How well do first-principles methods describe B2 RhGa?

Lattice constant a
- calculated, RPBE: 3.058 Å
- calculated, LDA: 2.97 Å
- calculated, optB86b-vdW: 3.018 Å
- calculated, HSE: 2.999 Å
- calculated, GGA-PBEsol: 2.995 Å
- calculated, revPBE: 3.052 Å
- calculated, PBE0: 2.999 Å
- calculated, r²SCAN: 3.004 Å
- calculated, r2SCAN-L: 3.025 Å
- calculated, GGA-PBE: 3.036 Å
- calculated, OFR2: 2.996 Å
- calculated, HSE06+D3: 2.959 Å
- calculated, AM05: 2.991 Å
- calculated, vdW-DF3-opt2: 3.018 Å
- experiment: 3.01 Å (CsCl type)
- experiment: 3.003 Å (diffraction)

Formation energy
- calculated, AM05: -0.725 eV/atom
- calculated, r2SCAN0: -1.017 eV/atom
- calculated, LDA: -0.706 eV/atom
- calculated, B3LYP: -0.778 eV/atom
- calculated, rVV10: -0.593 eV/atom
- calculated, OFR2: -0.661 eV/atom
- calculated, HSE: -0.93 eV/atom
- calculated, GGA-PBEsol: -0.706 eV/atom
- calculated, PBE0: -0.976 eV/atom
- calculated, LAK: -0.701 eV/atom
- calculated, r²SCAN: -0.727 eV/atom
- calculated, TM: -0.778 eV/atom
- calculated, BEEF-vdW: -0.655 eV/atom
- calculated, GGA-PBE: -0.664 eV/atom
- experiment: -146.4 kJ/mol, or -0.7587 eV/atom (formation enthalpy, powder, high-temperature direct synthesis calorimetry)
- experiment: -146 kJ/mol, or -0.759 eV per atom (formation enthalpy, give or take 0.024, by direct synthesis calorimetry)

Volume
- calculated, optB86b-vdW: 13.67 Å³/atom
- calculated, PET-MAD (a learned potential that was trained on r2SCAN), at its own relaxed structure and not DFT's: 13.46 Å³/atom
- calculated, HSEsol: 13.15 Å³/atom
- calculated, rVV10: 14.35 Å³/atom
- calculated, PET-OMat (a learned potential that was trained on PBE), at its own relaxed structure and not DFT's: 14.03 Å³/atom
- calculated, r2SCAN+SOC: 13.54 Å³/atom
- calculated, LAK: 14.12 Å³/atom
- calculated, r²SCAN: 13.54 Å³/atom
- calculated, GAM: 13.95 Å³/atom
- calculated, GGA-PBEsol: 13.44 Å³/atom
- calculated, PBE0: 13.49 Å³/atom
- calculated, LDA: 13.15 Å³/atom
- calculated, r2SCAN0: 13.21 Å³/atom
- calculated, r2SCAN-L: 13.84 Å³/atom
- experiment: 13.55 Å³/atom (diffraction)